Computed values

Calculations on In2BiAs [I-42d] with HSE06 hybrid DFT yield a computed bandgap of 0.00 eV.
Calculations on GaGeO<sub>3</sub> [No. 162] with G0W0 with spin-orbit coupling yield a computed bandgap of 4.76 eV.
With r2SCAN meta-GGA, we obtain for NiTi<sub>3</sub>S<sub>6</sub> [No. 148] a computed bandgap of 0.00 eV. In experiments on Ni0.3333TiS2 (alloy), the band gap is 0 eV (a metal, no gap).
Calculations on R-phase BiFeO<sub>3</sub> with r2SCAN meta-GGA yield a computed bandgap of 1.93 eV.
With HSE06+D3, we obtain for Tm3Al5O12 [Ia-3d] (remark: 4f levels left out) a computed bandgap of 6.59 eV.
Calculations on ScGaO<sub>3</sub> [No. 185] with HSE06 hybrid DFT yield a computed bandgap of 4.99 eV.
With DFT (PBEsol), we obtain for CaBi<sub>2</sub> [No. 63] a computed bandgap of 0.00 eV. In experiments on it, the band gap is 0 eV (a metal, no gap).
With r2SCAN meta-GGA, we obtain for SrBi<sub>2</sub>O<sub>6</sub> [No. 162] a computed bandgap of 1.77 eV. Experiment gives SrBi2O6 (P-31m) an optical gap of 2.0 eV (diffuse reflectance).
Calculations on Ho<sub>3</sub>CrO<sub>6</sub> [No. 148] with HSE06 hybrid DFT (remark: 4f levels left out) yield a computed bandgap of 4.84 eV.
With r2SCAN meta-GGA, we obtain for Sr4GaSn3 [Amm2] a computed bandgap of 0.00 eV.
With HSE06 hybrid DFT, we obtain for SnTa<sub>2</sub>O<sub>6</sub> [No. 15] a computed bandgap of 3.12 eV.
Calculations on ZnGaPS [R3m] with HSE06 hybrid DFT yield a computed bandgap of 2.77 eV.